Calculated properties

Ti2GaN (P6_3/mmc), antimony-for-titanium substitution (Sb_{Ti}), 1 of 16 replaced / DFT-r2SCAN / average DOS within approximately ±0.4 eV of the Fermi level 0.443 states/eV per atom
Hf5Al11 (P4mm), zinc-for-aluminum substitution (Zn_{Al}) (site 2 of 7), 1 of 22 replaced / DFT-HSE06 (remark: doubtful: it includes the strain energy of another functional's geometry) / ΔE_sub 0.10 eV
YSc2Pt9 (P4/mmm), Mn substituting for Sc, 1 in 4 / DFT-PBEsol / ΔE_sub 3.31 eV
Pt8Ge (I4/mmm), (100) surface plane, film thickness 8.3 Å / r2SCAN+SOC / work function 5.12 eV
Mn2HfWO8 (Cmmm), (010) surface, 3.5 Å film / DFT-HSE06 (remark: not the ground state) / theoretical band-gap energy 2.74 eV
CaScSe2 (P4/mmm) / OFR2 (remark: doubtful: it includes the strain energy of another functional's geometry) / ΔHf -1.86 eV atom⁻¹
Mo3Ni2N (P4_132), neutral interstitial carbon (C_{i}), 24-atom host supercell / r2SCAN+rVV10 (remark: doubtful: the average over energy may be far from the value at the Fermi level itself, and can even change the other way) / average DOS within approximately ±0.4 eV of the Fermi level 0.527 states/eV per atom
SrScIn (P4/nmm), (100) surface plane, film thickness 7.4 Å / r2SCAN+SOC / work function 3.32 eV
Cs2CaClI3 (Immm), (010) surface plane, film thickness 12.1 Å / HISS / theoretical band-gap energy 5.20 eV
A15 Ta3Au (Pm-3n), Nb substituting for Au, 25% Nb / DFT-r2SCAN / unit cell dimension a 5.228 angstrom / mean dopant-site bond length (CN = 12) 2.876 angstrom / per-atom volume change ΔV/V0 1.112 %
La4InCl5 (P-1) / DFT-r2SCAN / average DOS within approximately ±0.4 eV of the Fermi level 0.504 states/eV per atom
Pt7In (Fm-3m) / HISS / average DOS within approximately ±0.4 eV of the Fermi level 0.857 states/eV per atom
Y2PdGe (Amm2) / DFT-PBEsol / shear sound speed (polycrystalline) 2.382 km/s / θD from elastic constants 282.6 K
Cu2ZnSnSSe3 (P1), P substituting for S, 1 in 4 / DFT-r2SCAN / ΔE_sub 1.14 eV
SrLa4 (I4/mmm), tantalum-for-strontium substitution (Ta_{Sr}), 1 of 5 replaced / DFT-PBEsol / average DOS within approximately ±0.4 eV of the Fermi level 1.494 states/eV per atom
Pb2ZrNbO6 (R3m), copper-for-lead substitution (Cu_{Pb}) (site 1 of 2), 1 of 8 replaced / optB88-vdW (remark: doubtful: it includes the strain energy of another functional's geometry) / ΔE_sub 1.16 eV
Co2ZnAl3 (P4/mmm), (101) surface plane, film thickness 10.9 Å / DFT-r2SCAN (remark: doubtful: it includes the strain energy of another functional's geometry) / γ_surf 2.05 J/m2
InGa5Al2Sb8 (P1), neutral Ga-on-Al antisite (site 1 of 2), 32-atom cell, from the pure elements / DFT-r2SCAN / ΔEf 0.10 eV
K2NiCl4 (I4/mmm), (001) surface plane, film thickness 15.0 Å / AM05 / average DOS within approximately ±0.2 eV of the Fermi level 0.298 states/eV per atom / spin polarization around the Fermi energy 16.18 % / maximum site-projected spin moment 0.230 μB
CdZn4O5 (I-4), (100) surface plane, film thickness 11.0 Å / r2SCAN+D4 / γ_surf 1.66 J/m2
MgNi4O8 (R-3m), neutral oxygen self-interstitial (O_{i}), 26-atom host supercell / DFT-PBEsol / net magnetic moment of the simulation cell (spin only) 3.998 μB / maximum site-projected spin moment 1.399 μB
Sc6Ru5Sn (Immm), (001) surface plane, film thickness 20.3 Å / DFT-r2SCAN / γ_surf 2.24 J/m2
Fe3Pt2Ni2 (P-1) / DFT-PBEsol / average DOS within approximately ±0.4 eV of the Fermi level 1.052 states/eV per atom / spin polarization around the Fermi energy -34.41 % / maximum site-projected spin moment 2.784 μB
anti-ThCr2Si2-type La2BiO2, hafnium-for-bismuth substitution (Hf_{Bi}), 1 of 5 replaced / DFT-r2SCAN / mean dopant-site bond length (CN = 20) 3.889 angstrom / per-atom volume change ΔV/V0 5.606 %
zirconium diselenide (ZrSe2) (P6_3mc), isolated sheet, 1L nanosheet / HSE12 / electron band mass 0.39 m_e
BaThSb2 (R-3m), (11-20) surface, 11.5 Å film / HISS / theoretical band-gap energy 0.40 eV
Y4AuGaO (P2_1/m), neutral antisite gallium on the yttrium sublattice (Ga_{Y}) (next to 1 O), 28-atom host supercell / GAM / average DOS within approximately ±0.4 eV of the Fermi level 0.586 states/eV per atom
SrFe2OS2 (Pmmn) / DFT-PBEsol (remark: not the ground state) / average DOS within approximately ±0.4 eV of the Fermi level 0.776 states/eV per atom / spin polarization around the Fermi energy -0.41 % / Voigt–Reuss–Hill shear modulus 24.17 GPa / E_Hill 57.15 GPa / maximum site-projected spin moment 2.681 μB / ν_VRH 0.182; vs experimental value: ordered moment 3.31 μB (for Fe, 10 K, neutron powder diffraction)
Pd2Al (Pnma), (001) surface plane, film thickness 11.7 Å / DFT-PBEsol / work function 4.53 eV
Hf2ZrS4Se2 (C2), sheet, 3 layers / HSE06+D3 / electron affinity χ 5.02 eV
Sn6PbGeSi4 (C222) / PBEsol+D3 (remark: doubtful: it includes the strain energy of another functional's geometry) / E_mix (ref. Sn3GeSi2 and Sn3PbSi2, both I-4m2) 3.588 meV atom⁻¹
BeZnS2 (I-42d), copper-for-zinc substitution (Cu_{Zn}), 1 of 8 replaced / DFT-PBEsol / ΔE_sub 1.74 eV